formula; space group; system; method; remark; result; lab value
Pd3Sc2Ca; P4/mmm; -; HSE; -; calculated electronic band gap 0.00 eV; -
AlCo3Ta2; Cmmm; -; GGA-PBEsol; -; electronic DOS in a window of about ±0.2 eV centered on the Fermi energy 0.961 states/eV per atom; -
Ta2ZrNbGe2; I4mm; -; GGA-PBEsol; -; bulk modulus B 175 GPa; -
Ta4NbTiC3; P3m1; -; r²SCAN; -; "ρ_calc 12.11 g/cc; ⟨dNN⟩ 2.179 Å; a-axis length 3.102 Å; cell parameter along the c axis 14.83 Å; average of the 3 shortest interatomic distances from the Ti site 2.156 Å"; -
InZnLaCa; F-43m; -; r2SCAN+SOC; -; enthalpy of formation -0.49 eV/atom; -
SnIn4O8; C2/m; -; r²SCAN; -; "lattice constant b 3.337 Å; cell parameter along the c axis 10.35 Å; ρ_calc 6.269 g/cc; ⟨dNN⟩ 2.052 Å; β (conventional cell) 125.0 deg"; -
IrAg3; Cmmm; -; vdW-DF3-opt2; -; calculated electronic band gap 0.00 eV; -
Ag5In; P-62m; -; GGA-PBEsol; without LO-TO splitting; highest-frequency Γ mode without LO–TO splitting 170 1/cm; -
zircon scandium vanadate; -; -; WC; doubtful: it includes the strain energy of another functional's geometry; enthalpy of formation -2.91 eV/atom; -
W5Al; Cmmm; -; HSE; -; calculated electronic band gap 0.00 eV; -
Al2LaSi2; P-3m1; (0001) biaxial strain, ε∥ = +3%, ε⊥ = 0; HISS; -; lowest zone-center optical phonon frequency (negative if imaginary) 133.3 1/cm; -
RuPt2Al4; R-3m; -; r2SCAN+SOC; -; calculated electronic band gap 0.00 eV; -
TaRu3In2; P4/mmm; -; MS-B86bl; -; enthalpy of formation -0.21 eV/atom; -
NiVC; P-62m; -; PBEsol+DMFT; -; calculated electronic band gap 0.00 eV; -
MgBi2S6; C2/m; -; r²SCAN; -; lowest zone-center optical phonon frequency (negative if imaginary) 25.18 1/cm; -
Sc2S; P-3m1; -; vdW-DF-cx; -; "electronic DOS in a window of about ±0.2 eV centered on the Fermi energy 0.985 states/eV per atom; average vF 2.167 10⁵ m/s"; -
Pd2YSi2; I4/mmm; in the unit cell of ZrPd2Si2; GGA-PBEsol; -; electronic DOS in a window of about ±0.2 eV centered on the Fermi energy 0.541 states/eV per atom; -
CrRbSe2; R3m; -; revTPSS; -; max. atomic spin moment ms 3.086 μB; -
YBaBS4; C2/m; -; r²SCAN; -; "lowest zone-center optical phonon frequency (negative if imaginary) -48.76 1/cm; direction-averaged optical dielectric constant 5.251; long-wavelength refractive index n∞ averaged over polarisation directions 2.292"; -
Al2GaN3; Imm2; biaxial ε∥ = +1%, (001) plane; r²SCAN; -; "strain energy per atom 1.785 meV atom⁻¹; average in-plane stress (tensile positive) 2.817 GPa"; -
CuLaS2; P3m1; strained +0.75% in shear between [0001] and [1-100]; HSE; -; "⟨dNN⟩ 2.478 Å; shortest La–neighbor distance in the first coordination shell 2.803 Å; longest La–X distance (X = first-shell neighbor) 2.950 Å"; -
Si (silicon); Ia-3; at a pressure of 1.5 GPa; HSE; -; calculated electronic band gap 0.00 eV; Si (Ia-3) at ambient pressure: band gap = 0.03 eV (far-infrared transmission)
TiAl3-type Ga3Nb; -; -; DFT-LDA; -; "electronic DOS in a window of about ±0.2 eV centered on the Fermi energy 0.165 states/eV per atom; average vF 3.418 10⁵ m/s"; -
CrFeCoPb; F-43m; -; HSE; -; magnetic moment per atom 2.31 Bohr magnetons per atom; -
K2CuIrH6; P-3m1; -; HSE; -; lowest zone-center optical phonon frequency (negative if imaginary) -31.88 1/cm; -
PtSn2Zr2S10; P-3m1; at a pressure of 1.5 GPa; r2SCAN+D3(BJ); -; volume 21.0 Å^3/atom; -
Mn2CaAs2; P-3m1; biaxial ε∥ = +2%, (0001) plane; DFT-LDA; not the ground state; calculated electronic band gap 0.00 eV; -
MgCa5Ge2O2; Imm2; -; HSE; -; enthalpy of formation -1.51 eV/atom; -
Fe6AlGe; P4/mmm; -; r²SCAN; -; volume 12.2 Å^3/atom; -
SrCaNBr; P-3m1; -; HSE; -; calculated Eg^dir 3.157 eV; -
Ta4N3; I4/mmm; uniaxial strain ε = +0.8% along [001]; GGA-PBEsol; without LO-TO splitting; highest-frequency Γ mode without LO–TO splitting 625 1/cm; -
TiSi2C3; P3m1; -; TASK; -; hole effective mass (harmonic mean over directions) 0.779 m0; -